Computed values

PET-MAD-S 1.6 (machine-learned potential) gives PtCu₃Al₆ in Pm a volume of 15 Å³ per atom.

DFT-PBE predicts that TiCoNiSi₆ in P3m1 (ε_[112̄0] = -1%, uniaxial) has a density of states within about 0.2 eV of the Fermi level of 0.267 states/eV per atom, an energy relative to the unstrained cell of 0.566 meV/atom and a uniaxial stress, positive in tension of -1.385 GPa.

DFT-r2SCAN gives InV₄AlO₈ in C2/m a largest spin moment on one atom of 2.260 μB.

SCAN gives TaWN₂ in P6̄m2 a volume of 10 Å³ per atom.

PBE0@PBE predicts that Ga₂PAs in P3m1 has a theoretical band gap of 2.3 eV. In the lab, Ga2PAs (alloy, F-43m) shows a band gap of 2.0 eV (300 K).

PBE+D3(BJ) predicts that HfTiI₈ in P2 (ε_[100] = +0.5%, uniaxial) has a longest distance from Ti to its first shell of neighbours of 2.950 Å and a mean transverse strain of -0.111 %.

PET-OMat-S (machine-learned potential) gives hcp copper (-2.4% (112̄0) biaxial strain) a lowest optical phonon at the zone centre (negative if imaginary) of 94.76 cm⁻¹.

HSE06@PBE gives InGaSeTe in R3m (+3% equibiaxial strain in (0001), other strain components zero) (remark: doubtful: the gap is so narrow that the bands may be crossed or inverted) a theoretical band gap of 0.0 eV.

AM05 predicts that Cd₂SnSiO₆ in R3 (-3.6% equibiaxial strain in (101̄0), other strain components zero) has a mean electron mass of 0.24 electron masses.

DFT-PBE gives Zr₂PbO₃ in P6̄m2 (under an applied pressure of 6 GPa) a density of states within about 0.2 eV of the Fermi level of 0.490 states/eV per atom.

DFT-PBE predicts that TaMo in Cmmm (+0.8% (001) biaxial strain) has a volume of 17 Å³ per atom.

DFT-PBE gives TiCoCu2 in P4mm (at 6 GPa) a theoretical band gap of 0.0 eV.

DFT-PBE gives PtGe₃Se₃Te in P4/mmm a density of states within about 0.2 eV of the Fermi level of 0.297 states/eV per atom.

SCAN predicts that RhAuBi4 in I422 has a density of states within about 0.2 eV of the Fermi level of 0.506 states/eV per atom.

PET-OMat-S (machine-learned potential) gives W₃Mo₄ in R3m an elastic constant C11 of 343.0 GPa, an elastic constant C12 of 192.2 GPa, an elastic constant C13 of 196.9 GPa, an elastic constant C33 of 483.5 GPa and an elastic constant C44 of 15.67 GPa.

DFT-PBEsol gives neighborite (sodium magnesium trifluoride) a theoretical smallest direct gap of 6.863 eV.

r²SCAN0 predicts that Sr₂CaF₆ in Immm has a theoretical smallest direct gap of 10.36 eV.

DFT-PBE predicts that aluminium antimonide in Immm (remark: doubtful: it includes the strain energy of another functional's geometry) has an energy relative to the zinc blende structure of 257.9 meV/atom.

DFT-PBE predicts that Ti₂CS in P6₃/mmc (under an applied pressure of 8 GPa) has a volume of 12 Å³ per atom. As measured, Ti2CS (P63/mmc) at ambient pressure has a volume of 12.49 Å³/atom (diffraction).

DFT-PBEsol gives CdMnTe₂ in Cmmm (+2% (100) biaxial strain) a largest spin moment on one atom of 4.440 μB.

SCAN predicts that InBN₂ in R3m has a hole mass (harmonic mean over directions) of 0.351 m_e.

DFT (LDA) predicts that Hf₃Nb₂N₅ in R3̄m (under an applied pressure of 6 GPa) has a volume of 11 Å³ per atom.

DFT-PBEsol predicts that wurtzite magnesium telluride has a volume of 33 Å³ per atom. When it is measured, the volume is 33.00 Å³/atom (diffraction).

DFT-HSE06 predicts that a sheet of Ge2AsP (remark: doubtful) has an electron affinity of 3.6 eV.